Simulation summary

LDA gives RbScTe2 (P63/mmc) (remark: without LO-TO splitting) an ω_max(Γ) of 249 cm-1.
GGA-PBEsol gives Cu3Te2 (P-3m1) (remark: without LO-TO splitting) an ω_max(Γ) of 184 cm-1.
r²SCAN-L gives Ti3Si (Pm-3n) (in the unit cell of V3Si) a density of electronic states g(E) within roughly 0.2 eV on either side of the Fermi level of 1.199 states/eV per atom.
WC predicts that ordered In0.75Al0.25Bi (P-4m2) (in the unit cell of In3AlSb4) has a computed bandgap energy of 0.0 eV.
PET-OMAD-S (machine-learned potential) predicts that Mo3CP2 (R32) has a volume per atom of 13 Å³ per atom.
Stillinger-Weber (force field) gives CdZn2STe2 (I-4m2) (uniaxially strained by +3% along [001], zero transverse strain) a frequency of the lowest Γ-point optical mode (negative values denote imaginary frequencies) of 69.81 cm-1.
rVV10 gives Ag2HfBr2Cl4 (C2/m) a highest Gamma-point phonon wavenumber of the calculated cell of 286.8 cm-1 and a mixing energy relative to Ag2HfCl6 and Ag2HfBr6 in the P-31m structure of -1.798 meV/atom.
LDA gives ScHBrI (R3m) a computed bandgap energy of 2.0 eV.
optB86b-vdW gives Ti3C2N (P-3m1) a computed bandgap energy of 0.0 eV.
PET-OMat-S (machine-learned potential) gives Ge3S2BrCl (Cm) a volume per atom of 29 Å³ per atom.
LDA predicts that Mg2BiSbO6 (R-3) has a ⟨ε∞⟩ of 4.470, a direction-averaged n(0) of 2.114 and a linear birefringence (e-ray index minus o-ray index) of 0.218.
HSE12s+SOC predicts that TaTiCo6 (P4/mmm) has a density of electronic states g(E) within roughly 0.2 eV on either side of the Fermi level of 0.200 states/eV per atom.
MACE-MPA-0+D3(BJ) (machine-learned potential) predicts that Rb2VF4 (I4/mmm) has a bulk modulus B of 40 GPa.
r²SCAN predicts that ordered Ba0.25Ca0.75O (Cmmm) (remark: without LO-TO splitting) has an ω_max(Γ) of 496 cm-1.
HSE predicts that AuCuInGaTe2Se2 (P1) has a direction-averaged hole mass mh (harmonic mean) of 0.161 mₑ and a mixing energy relative to AuCuInGaTe4 and AuCuInGaSe4 in the I-4 structure of 10.11 meV/atom.
GGA-PBEsol predicts that ordered Ba1.5Sr0.5Ag2Se3 (Cm) (ε_biax = -0.5% in the (100) plane) has a frequency of the lowest Γ-point optical mode (negative values denote imaginary frequencies) of 38.80 cm-1.
optB88-vdW predicts that MoW3 (P2/m) has a volume per atom of 16 Å³ per atom.
r²SCAN gives Ag2ZnPbTe4 (I-42m) a volume per atom of 33 Å³ per atom.
r²SCAN gives Mg3BN3 (P4/mmm) (+2.4% uniaxial strain along [110]) a lattice parameter along the a axis of 3.097 angstrom, a unit-cell edge length c of 7.832 angstrom, a mass density of 2.781 g/cc, a ⟨dNN⟩ of 1.744 angstrom, a shortest N–neighbor distance in the first coordination shell of 1.341 angstrom and a longest N–neighbour distance in the first coordination sphere of 2.228 angstrom. In experiments on Mg3BN3 (hexagonal, Mg3BN3(I), low-pressure phase, P63/mmc), the density is 2.39 g/cm³.
r²SCAN gives MgYAu2Zn2 (P-3m1) a c-axis resistivity–mean free path product of 12.42 10⁻¹⁶ Ω m².
MACE-MPA-0 (machine-learned potential) predicts that In3BN2P2 (P-4m2) has a volume per atom of 17 Å³ per atom.
TASK predicts that AlAsO4 (P3121) (+0.75% biaxial strain in the (0001) plane) has a computed bandgap energy of 6.6 eV.
GGA-PBEsol predicts that BaAu3In (I4mm) has a volume per atom of 25 Å³ per atom.
HSE predicts that ordered Hg0.75Zn0.25S0.75Te0.25 (Pm) (in the unit cell of Cd3ZnS3Te) has a computed bandgap energy of 0.6 eV.
TASK gives ordered Cd0.6Zn0.4Te (I-4m2) a direction-averaged hole mass mh (harmonic mean) of 0.281 mₑ.
sX-LDA gives ordered EuSe0.5Te0.5 (Pmmn) a magnetic moment per atom of 3.5 μ_B/atom.
PBE0-1/3 gives ordered In0.5Ga0.5N (R3m) (at p = 16 GPa) a computed lowest direct bandgap of 2.932 eV. Experimentally, In0.5Ga0.5N (alloy, wurtzite, P63mc) has a band gap of 1.75 eV (film, 295 K, optical absorption).
PET-MAD-S 1.6 (machine-learned potential) gives RbBrF2 (R-3m) a frequency of the lowest Γ-point optical mode (negative values denote imaginary frequencies) of 71.59 cm-1.
r²SCAN predicts that RbCaH2F (P4/mmm) has a static relative permittivity of 10.
DD-r²SCANH predicts that H5NCl2 (Imm2) (at 2 GPa) has a computed bandgap energy of 9.2 eV.
LDA predicts that YScO3 (Imma) (at 10 GPa) has a computed lowest direct bandgap of 3.647 eV.
r²SCAN gives LaLuS2 (P4/mmm) a computed bandgap energy of 0.0 eV.